Simulation summary

## Ti3RuCN3 (Pmm2)
DFT (PBEsol) results
volume per atom: 9.6 A^3/atom

## BeLiVO4 (I-4), (100) plane strained biaxially by +2.25%
SevenNet-0 (machine-learned potential) results
volume per atom: 12.0 A^3/atom

## Mg3Ir2RuIn3 (P-62m)
HSE06 hybrid DFT results
volume per atom: 17.5 A^3/atom

## CuPd2Sn (Fm-3m)
PBEsol+D3(BJ)-ATM results
volume per atom: 14.7 A^3/atom

## B2 RhIn
SevenNet-0 (machine-learned potential) results
volume per atom: 17.0 A^3/atom
measured: volume 16.32 Å³/atom (diffraction)

## MgLa2SnO6 (R-3)
DFT (PBEsol) results
volume per atom: 12.8 A^3/atom

## orthorhombic AgCNS
r2SCAN meta-GGA results
volume per atom: 20.2 A^3/atom
measured: volume 20.16 Å³/atom (diffraction)

## Ta2Pb (I4/mmm)
SOGGA results
volume per atom: 19.3 A^3/atom

## ZrGaSe (P4/nmm)
DFT-LDA results
volume per atom: 18.3 A^3/atom

## Sc3Cu2 (I4/mmm), external pressure of 4 GPa
r2SCAN meta-GGA results
volume per atom: 18.1 A^3/atom

## HfTaN2 (I41/amd)
HSE06 hybrid DFT results
volume per atom: 11.0 A^3/atom

## PtIr2Cu3 (P-6m2), (0001) plane strained biaxially by +0.75%
rev-vdW-DF2 results
volume per atom: 13.6 A^3/atom